r²SCAN run on ZrPd₂CoSi₄ (zirconium palladium cobalt silicide) [Pm] finished: mean atomic volume = 14.9 Å³ per atom
EAM (force field) run on Ta3Mo4 [I4/mmm] finished: GH = 92.52 GPa, VRH Young's modulus = 244.1 GPa, second-order elastic constant C11 = 330.9 GPa, second-order elastic constant C12 = 171.4 GPa, second-order elastic constant C13 = 170.3 GPa, second-order elastic constant C33 = 337.7 GPa
r²SCAN run on Pt-Cu-Al compound PtCu₂Al₄ [C2/m] finished: near-Fermi-level density of states (DOS, window half-width ≈ 0.2 eV) = 0.338 states/eV per atom
DD-PBE0 run on BaMg₂GaO₄F [I4/mcm] finished: calculated minimum direct band gap = 6.132 eV
GGA-PBEsol run on TaInF₃ (tantalum indium fluoride) [Pm3̄m] (remark: doubtful: a missing or small moment may come from starting with too little spin, or none) finished: mean atomic volume = 15.3 Å³ per atom
r²SCAN run on YSc₂S₃ (yttrium scandium sulfide) [P3̄m1] finished: a-axis length = 3.762 Å, unit cell dimension c = 9.230 Å, density = 4.036 g/cc, average nearest-neighbour interatomic distance = 2.641 Å
r²SCAN run on ordered Mg₀.₄Zn₀.₆O [Imm2], (001) in-plane biaxial strain of -3% finished: a-axis length = 3.140 Å, b = 15.67 Å, unit cell dimension c = 4.721 Å, density = 4.644 g/cc, average nearest-neighbour interatomic distance = 1.955 Å, shortest center-to-vertex distance in the Mg coordination polyhedron = 1.948 Å
N12-SX run on C₈H₈O₂Te₂ [P1̄] finished: calculated band gap Eg = 1.15 eV
MGGAC run on AgInSe₂ (silver indium selenide) [R3̄m], in the AgBiSe₂ lattice finished: calculated band gap Eg = 0.30 eV; vs experimental value: unstrained AgInSe2 (I-42d): band gap 1.18 eV
PET-OMat-S (machine-learned potential) run on Fe-Ir compound Fe₅Ir₄ [I4/mmm] (remark: not the ground state) finished: ΔEf = -0.02 eV atom⁻¹
HSE12s run on Pd-Au-Ga compound Pd₃Au₂Ga₂ [C2/m], -3% uniaxial deformation along [001], cell otherwise fixed finished: near-Fermi-level density of states (DOS, window half-width ≈ 0.2 eV) = 0.256 states/eV per atom, total energy per atom referenced to zero strain = 7.665 meV/atom, uniaxial stress (tension positive) = -5.220 GPa
rVV10 run on Na2OsCl6 [R-3], -1% biaxial strain in the (0001) plane finished: mean atomic volume = 23.2 Å³ per atom
HSE06+D3 run on LuHI2 [P63/mmc], -0.8% uniaxial strain along [11-20] finished: calculated band gap Eg = 3.76 eV
HSEsol+SOC run on Ti₃TaC₃ (titanium tantalum carbide) [Cmcm], +1.6% biaxial strain in (010), no Poisson relaxation finished: calculated band gap Eg = 0.00 eV
vdW-DF3-opt1 run on SrCd₂F₆ (strontium cadmium fluoride) [C2/m] (remark: doubtful: it includes the strain energy of another functional's geometry) finished: ΔEf = -2.80 eV atom⁻¹
PET-OMat-S (machine-learned potential) run on Li2Cd2PSb [R3m] finished: GH = 24.74 GPa, VRH Young's modulus = 61.81 GPa, second-order elastic constant C11 = 72.77 GPa, second-order elastic constant C12 = 26.27 GPa, second-order elastic constant C13 = 21.56 GPa, second-order elastic constant C33 = 85.48 GPa
HSE run on Ba₃SrRh₂O₉ (barium strontium rhodium oxide) [P3̄m1], P = 1.5 GPa finished: magnetic moment = 0.27 Bohr magnetons per atom
HSE run on Ir-Mg compound Ir₃Mg₄ [R3̄m] (remark: doubtful: it relaxed to a cell whose proportions differ from the given one's by over 8%) finished: near-Fermi-level density of states (DOS, window half-width ≈ 0.2 eV) = 0.560 states/eV per atom
PET-OMat-S (machine-learned potential) run on Co-Zn-Al compound Co₃Zn₂Al [I4/mmm] finished: GH = 82.89 GPa, VRH Young's modulus = 212.4 GPa, second-order elastic constant C11 = 302.8 GPa, second-order elastic constant C12 = 50.51 GPa, second-order elastic constant C13 = 132.1 GPa, second-order elastic constant C33 = 221.0 GPa
MS0 run on AgBGeS₄ [I4̄] finished: calculated band gap Eg = 2.29 eV
PET-OMat-S (machine-learned potential) run on SrPdFeBi2 [F222] finished: ΔEf = -0.20 eV atom⁻¹
HSE run on AgSc₂AlO₅ (silver scandium aluminum oxide) [P3m1] finished: calculated band gap Eg = 1.47 eV
r²SCAN+SOC run on Mo-Al compound Mo₄Al₃ [Fmmm] finished: near-Fermi-level density of states (DOS, window half-width ≈ 0.2 eV) = 0.534 states/eV per atom
rev-vdW-DF2 run on Zr2NbS3Te3 [P3m1] finished: mean atomic volume = 24.6 Å³ per atom
GAM run on Mn₃Sn₂S₂ (manganese tin sulfide) [R3̄m] (remark: doubtful: it includes the strain energy of another functional's geometry) finished: ΔEf = 0.01 eV atom⁻¹
HSE run on Ta-Fe-Bi compound Ta₆FeBi₂ [P6̄2m] finished: lowest ω_opt(Γ) (< 0 if imaginary) = -32.72 cm⁻¹
sX-LDA run on C4H5N3O2 [P1] finished: calculated minimum direct band gap = 2.916 eV
MS2 run on rosiaite (PbSb₂O₆), P = 5 GPa finished: mean atomic volume = 13.9 Å³ per atom; vs experimental value: PbSb2O6 (P-31m) at ambient pressure: volume 14.49 Å³/atom (diffraction)
rVV10 run on C₂H₈IN [C2/m], P = 1.5 GPa (remark: doubtful) finished: direction-averaged hole mass mh (harmonic mean) = 3.292 m_0
BLYP run on Fe3GaN [Cmcm], +1.5% biaxial strain in the (001) plane finished: near-Fermi-level density of states (DOS, window half-width ≈ 0.2 eV) = 0.855 states/eV per atom, degree of spin polarisation around EF = -46.95 %, largest on-site spin moment = 1.975 μB
GFN1-xTB (tight binding) run on Ge4Si5C3 [Pm], at 12 GPa finished: mean atomic volume = 15.7 Å³ per atom
PET-OMAD-S (machine-learned potential) run on Li-Zn compound Li₄Zn₃ [R3̄m], initially R3̄m finished: ΔE (vs. I4/mmm phase) = -31.69 meV/atom